Computed values

trigonal Hf₃TaSe₇Te in P3m1 by PBE+D3(BJ) => density of states within about 0.4 eV of the Fermi level 0.291 states/eV per atom
cubic CoNi₃Al₄ in Im3̄m, B on the Al site (B_Al), 1 in every 16 substituted by r2SCAN meta-GGA => density of states within about 0.4 eV of the Fermi level 0.546 states/eV per atom
Cu in Fm-3m by DFT (PBE) => volume 12.0 Å³ per atom; vs experiment: volume 11.60 Å³/atom (diffraction)
tetragonal niobium monophosphide in I4₁md, (100) surface plane, 6.7 Å thin film by optB88-vdW => work function 4.99 eV
rhombohedral ordered In₀.₅Ga₀.₅Se₀.₅Te₀.₅ in R3m, nanosheet, number of layers: 2 by optB88-vdW (remark: doubtful) => electron affinity 4.82 eV
tetragonal TiVMnFe in P4mm, (110) surface plane, 6.1 Å thin film by DFT (PBE) (remark: doubtful: it includes the strain energy of another functional's geometry) => surface energy 2.80 J/m²
InAlN2 in Pna21, (100) surface, 11.5 Å film by DFT (PBE) => surface energy 1.58 J/m²
titanium monosilicide, thin (010)-oriented layer, approximately 8 Å thick, with Hf on the outermost Ti sites by LDA+SOC => calculated band gap 0.00 eV
monoclinic SnSi₂O₆ in C2 by DFT (PBE) => lattice constant a 9.360 Å, lattice constant b 4.965 Å, lattice constant c 5.766 Å
Ga3AlN4 in P3m1, (11-20) surface, 6.4 Å film by DFT (PBEsol) => ionization energy 5.97 eV
monoclinic Os₂P₂NCl in Pc by PET-OMAD-S (machine-learned potential) => bulk modulus 199 GPa
rhombohedral Hf₄C₃N in R3̄m, (112̄0) surface plane, 8.2 Å thin film by DFT (PBEsol) => work function 3.68 eV